Simulation summary

DFT-r2SCAN predicts that MgTiZnGa in Pmmm, No. 47 has a volume of 16.1 Å³ per atom. DFT-r2SCAN gives Y3Ag3Zn2 in P-62m a volume of 22.0 Å³ per atom. DFT-r2SCAN predicts that Sr₂IrCuAl₄ in Amm2, No. 38 has a volume of 21.8 Å³ per atom. r2SCAN+rVV10 gives HgSb₂ in Cmcm, No. 63 a volume of 28.6 Å³ per atom. DFT-r2SCAN gives K₃Mg₂H₇ in I4/mmm, No. 139 a volume of 14.3 Å³ per atom. r2SCAN+rVV10 gives BeSeO₄·4H₂O in Cmce, No. 64 a volume of 9.8 Å³ per atom. r2SCAN+rVV10 predicts that CsYGeS₄ in P2₁/m, No. 11 has a volume of 27.1 Å³ per atom. r2SCAN+rVV10 predicts that BaRhPtBi₂ in P2₁/m, No. 11 has a volume of 25.4 Å³ per atom. DFT-r2SCAN predicts that Sc₃Mn₂IrGe₃ in Amm2, No. 38 has a volume of 17.0 Å³ per atom. Experiment gives La5Zn2Sn (I4/mcm) a volume of 31.06 Å³/atom (293 K, diffraction). DFT-r2SCAN predicts that La₅Zn₂Sn in I4/mcm, No. 140 has a volume of 31.0 Å³ per atom. DFT-r2SCAN predicts that Er₅Ni₂In₄ in Pbam, No. 55 has a volume of 22.5 Å³ per atom. DFT-r2SCAN predicts that Mn₅ZnGa₂ in I4/mmm, No. 139 has a volume of 13.9 Å³ per atom. DFT-r2SCAN predicts that Hf₅Rh₆In in Immm, No. 71 has a volume of 17.1 Å³ per atom. DFT-r2SCAN predicts that SrAu₃Ga₂ in C2/m, No. 12 has a volume of 20.7 Å³ per atom. DFT-r2SCAN gives NaCuUSe4 in P21/m a volume of 24.0 Å³ per atom. r2SCAN+rVV10 gives BaSr₃Ir₂ in C2/m, No. 12 a volume of 38.3 Å³ per atom. In the lab, Tl2Ta2(HP5O16)(PO4)2 (P21/m) shows a volume of 14.17 Å³/atom (diffraction). DFT-r2SCAN gives Tl₂Ta₂(HP₅O₁₆)(PO₄)₂ in P2₁/m, No. 11 a volume of 14.3 Å³ per atom. DFT-r2SCAN gives CoPdAu in P4/nmm, No. 129 a volume of 14.7 Å³ per atom. DFT-r2SCAN gives AgAuNb₂Se₄ in P3̄m1, No. 164 a volume of 21.6 Å³ per atom. r2SCAN+rVV10 predicts that SrMg3Cl8 in R-3m has a volume of 26.0 Å³ per atom. r2SCAN+rVV10 predicts that C₈H₆FKO₃ in P2₁/c, No. 14 has a volume of 10.5 Å³ per atom. DFT-r2SCAN gives TiAg4 in I4/m a volume of 17.0 Å³ per atom. r2SCAN+rVV10 predicts that Bi₄AuTe₇ in P3̄m1, No. 164 has a volume of 32.7 Å³ per atom. DFT-r2SCAN predicts that Mg₂HfRh₄Ga in P4/mmm, No. 123 has a volume of 14.8 Å³ per atom. r2SCAN+rVV10 predicts that AgTcBr5 in C2/c has a volume of 30.0 Å³ per atom. DFT-r2SCAN gives ZrOsP in Pnma, No. 62 a volume of 15.4 Å³ per atom. DFT-r2SCAN predicts that MgPd2As in Cmcm has a volume of 16.4 Å³ per atom. DFT-r2SCAN predicts that BaCaPd₂Ga₂ in P3̄m1, No. 164 has a volume of 23.8 Å³ per atom. r2SCAN+rVV10 gives LiTl₂CdCl₅ in Cmc2₁, No. 36 a volume of 25.9 Å³ per atom. Measurements on TiRh3 (Pm-3m) find a volume of 13.96 Å³/atom (diffraction). DFT-r2SCAN predicts that TiRh3 in P63/mmc has a volume of 14.0 Å³ per atom. DFT-r2SCAN gives Pd₂IrTe₄ in C2/m, No. 12 a volume of 23.0 Å³ per atom. DFT-r2SCAN gives TiMnGa in P6₃/mmc, No. 194 a volume of 15.0 Å³ per atom.